At the PBEsol level, NbMo2 (P-3m1) shows a formation energy of -0.09 eV/atom.
According to LDA, a neutral Cu interstitial in InCu7O4 (C2/m) (24-atom cell, from the pure elements) (remark: doubtful: it includes the strain energy of another functional's geometry) has a formation energy E_f of 1.00 eV.
According to PBEsol, the (112̄0) surface of molybdenum monophosphide (P6̄m2) (11.3 Å film) has a DOS near E_F (about ±0.2 eV) of 0.743 states/eV per atom.
At the PBEsol level, the (112̄0) surface of LiNbO3-type lithium metatantalate (5.1 Å film) shows an ionisation energy of 6.36 eV.
According to PBE+D3, a neutral native Ca interstitial in rocksalt calcium monotelluride (32-atom cell) has a theoretical max. energy gap near E_F of 1.889 eV and a theoretical energy gap between occupied and unoccupied states of 0.000 eV. Measurements on undoped CaTe (Fm-3m) find an optical gap of 4.1 eV.
At the LDA level, MgZn₃S₃Te (Amm2) shows a formation energy of -0.90 eV/atom.
At the PBE level, the (001) surface of alpha-Sr₂VO₄ (6.4 Å film) shows a DOS near E_F (about ±0.2 eV) of 0.408 states/eV per atom, a spin polarization ratio near the Fermi energy of 84.40 % and a largest atomic spin magnetic moment of 0.570 μ_B.
At the PBE level, the (10-10) surface of wurtzite CuCl (P63mc) (6.6 Å film) shows an E_vac − E_CBM of 4.03 eV.
At the PBE level, Ga₄AlP₂As₃ (R3m) shows a theoretical E_g^dir of 1.200 eV.
At the MS2 level, PtPdSi (P6̄2m) (remark: doubtful: it includes the strain energy of another functional's geometry) shows a formation energy of -0.67 eV/atom.
According to r²SCAN+rVV10, a neutral Te vacancy defect (site 1 of 3) in Mo₂SeTe₃ (P3m1) (24-atom cell) has a mean radial shift ⟨Δr⟩ of the defect's first neighbours (negative if inward) of -0.086 Å and a largest displacement magnitude among host-lattice atoms of 0.108 Å.
According to PBE, Zr₃TiGaAl₃ (Pm) has a formation energy of -0.44 eV/atom.
According to PBEsol, hcp calcium metal (remark: doubtful) has a DOS near E_F (about ±0.4 eV) of 1.304 states/eV per atom.
At the PBEsol level, Cd substituting for Al (6-fold site) in YAl3N4 (C2/m) (1 in 12) (remark: doubtful) shows a total magnetization of the cell of 0.111 μ_B and a largest atomic spin magnetic moment of 0.020 μ_B.
At the PET-MAD-S 1.6+D3(BJ) (machine-learned potential) level, Rb₄B₄Se₅S₇ (P1) shows an average volume per atom of 23.9 Å^3/atom.
According to optB88-vdW, the (0001) surface of Nb₃Te₄ (P6₃/m) (3.6 Å film) has a DOS near E_F (about ±0.2 eV) of 0.765 states/eV per atom.
At the PBEsol level, SnSe2O6 (P21/c) shows an average distance d_avg from Sn to the 6 nearest atoms of 2.064 Å.
According to PBE, Lu replacing Ba in BaTaO₃ (Pm3̄m) (1 in 8) (remark: doubtful) has a DOS near E_F (about ±0.4 eV) of 0.287 states/eV per atom.
According to PBE0@PBE, the (001) surface of zabuyelite (dilithium carbonate) (C2/c) (8.4 Å film) has an E_vac − E_CBM of 0.44 eV.
At the r²SCAN level, a neutral Si vacancy defect in Ni₂GeSi (Pmm2) (32-atom cell) shows a DOS near E_F (about ±0.4 eV) of 0.478 states/eV per atom.
According to PBEsol, the (010) surface of Ag₂CuSn (P2₁/m) (4.6 Å film) has a work function Φ of 4.50 eV.
At the r²SCAN level, the (100) surface of Pd₂GeSi (P2₁) (4.9 Å film) shows a work function Φ of 4.52 eV.
According to PET-OMat-S (machine-learned potential), CoNi₃Ge₂Si₂ (Pm) has a compression modulus of 157 GPa.
According to PBE, the (110) surface of calcium boride (Pm3̄m) (8.8 Å film) has a surface energy of 2.94 J/m^2.
According to PBE, the (112̄0) surface of MgZnO₂ (P3m1) (4.9 Å film) has an E_vac − E_CBM of 3.52 eV.
According to PBE, O replacing F in CaCuF₄ (I4/mcm) (1 in 16) has a ΔE_sub of 3.11 eV.
According to PBEsol, the (112̄0) surface of KO₃Cl phase II (R3m) (17.1 Å film) has an ionisation energy of 6.39 eV.
At the r²SCAN+D3(BJ) level, Pt₃SSe₅ (R3) shows a DOS near E_F (about ±0.4 eV) of 0.130 states/eV per atom.
According to PBEsol, O replacing N (site 2 of 3) in Sc₃AlN₄ (Pmmm) (under +0.75% of biaxial strain in the (100) plane ({110} on the underlying cubic axes), 1 in 16) has a ΔE_sub of -3.09 eV.
According to LDA, the (101̄0) surface of L11 PtCu (R3̄m) (3.9 Å film) has a work function Φ of 5.55 eV.
According to PBEsol, Ti replacing vanadium in LiVF₃ (R3c) (12.5% Ti) has a total magnetization of the cell of 23 μ_B and a largest atomic spin magnetic moment of 2.697 μ_B.
According to PBEsol, the (010) surface of BaAsBr (Cc) (4.9 Å film) (remark: doubtful: the cells may differ in a second way, such as a distortion that only some of them made, so their differences needn't come from the stated change) has a work function Φ of 4.28 eV.